Simulation summary

When MnCaSe2O8 (C2/m) is calculated with r2SCAN, the formation energy is -1.49 eV atom⁻¹. When AlPt5P (P4/mmm) is calculated with r2SCAN, the density is 16.40 g/cm3, the average nearest-neighbor distance is 2.532 Å, the lattice constant a is 3.915 Å, the c lattice constant is 6.828 Å and the avg. NN distance at the Al site (12 neighbors) is 2.770 Å. Experiment gives it a = 3.898, c = 6.806 Å (tetragonal 1-5-1 layered structure, 300 K, synchrotron powder XRD). We ran PET-OMAD-S (machine-learned potential) on Mg3CdPt4In4 (P-43m) and found that its G_VRH is 20.90 GPa, its VRH-averaged elastic modulus E is 58.16 GPa, its highest zone-center phonon frequency of the computed cell is 237.6 1/cm, its MgPtIn–CdPtIn mixing energy (F-43m endmembers as reference) is -2.607 meV per atom, its ν_VRH is 0.391 and its aggregate compressional wave velocity VP is 3.530 km/s. We ran PBEsol on LiAg2SO4F (P-42m) (remark: doubtful: the cell and its end members may not have kept one structure) and found that its Ag3SO4F–Li3SO4F mixing energy (P-43m endmembers as reference) is 15.84 meV per atom. We ran HSE06 on InLiNa2Br2Cl4 (P1) (uniaxially strained by +0.8% along [100]) and found that its calculated direct band gap is 4.651 eV. We ran RPA@r²SCAN on TiWNbC3 (P3m1) and found that its formation energy is 0.10 eV atom⁻¹. When Sn2Ni5Ru (I4/mmm) is calculated with MS0, the magnetic moment per atom is 0.30 Bohr magnetons per atom. When Pb2S3 (R-3m) (with the lattice vectors of Sn2S3) is calculated with rVV10 (remark: without LO-TO splitting), the highest optical phonon frequency at Γ is 239 1/cm. We ran r²SCAN+D4 on B4PAsSb2 (Pmm2) (external pressure of 6 GPa) and found that its calculated direct band gap is 0.313 eV. When Zr4CN3 (R-3m) (external pressure of 9 GPa) is calculated with PBEsol, the cell volume per atom is 11.7 Å³ per atom. When Al6P3AsSb2 (P3m1) (with the lattice vectors of Ga6P3AsSb2) is calculated with optB86b-vdW, the calculated direct band gap is 0.660 eV. When 2H-WTe2 (P6_3/mmc) ((0001) plane strained biaxially by +2.4%) is calculated with LDA, the lowest ω_opt(Γ) (< 0 if imaginary) is 25.03 1/cm. When NbSi (Fm-3m) is calculated with sX-LDA, the calculated band gap is 0.00 eV. When PbK2STe (P2_1/m) (+2.4% shear deformation between [100] and [010]) is calculated with PBEsol, the lowest ω_opt(Γ) (< 0 if imaginary) is 35.29 1/cm, the average electronic part of the relative permittivity is 5.661 and the static refractive index n(0) averaged over directions is 2.379. We ran PET-OMAD-S+D3(BJ) (machine-learned potential) on ordered Al0.8Ga0.2N (Immm) ((001) plane strained biaxially by -2.4%) and found that its cell volume per atom is 8.0 Å³ per atom. When HfTiGe2C4 (P3m1) is calculated with r²SCAN+D3(BJ), the static relative permittivity is 16.7. When ordered Mg0.75Zn0.25S (Cmmm) is calculated with PBEsol, the formation energy is -1.24 eV atom⁻¹. When MoTiGeC3 (P3m1) ((0001) plane strained biaxially by +0.8%) is calculated with r2SCAN, the out-of-plane strain normal to (0001) is -0.712 %. We ran HSE06 on Al5TiY4 (P4/mmm) and found that its calculated band gap is 0.00 eV. When ordered Sn0.25Si0.25Ge0.5 (P-4m2) (external pressure of 1 GPa) is calculated with r2SCAN, the cell volume per atom is 24.4 Å³ per atom. When Lu4Si3GeO14 (Pm) is calculated with r2SCAN (remark: doubtful), the hole conductivity effective mass (directional harmonic mean) is 2.199 mₑ. We ran PBEsol on sphalerite-type CdTe (+1.12% shear deformation between [001] and [110]) (remark: doubtful) and found that its static relative permittivity is 12.0. Experimentally, unstrained CdTe (zincblende, F-43m) has a static permittivity of 10.2 (300 K). We ran TM on MgSiP2 (Cm) and found that its cell volume per atom is 20.6 Å³ per atom. In experiments on MgSiP2 (I-42d), the volume is 20.65 Å³/atom (diffraction). We ran MS-B86bl on VGaO4 (Cmcm) and found that its cell volume per atom is 11.9 Å³ per atom.